DFT results

With GLLB-SC, we obtain for HfS2 (hafnium disulphide) (space group Fd-3m) a calculated VBM–CBM gap of 1.67 eV. In the lab, HfS2 (1T layered, P-3m1) shows a band gap of 2.0 eV.